C6H9N5O4 (P-1): calculated and measured properties

Volume. Calculations give 8.86 Å³/atom with r²SCAN+rVV10. Experiment gives 9.39 Å³/atom (298 K, diffraction).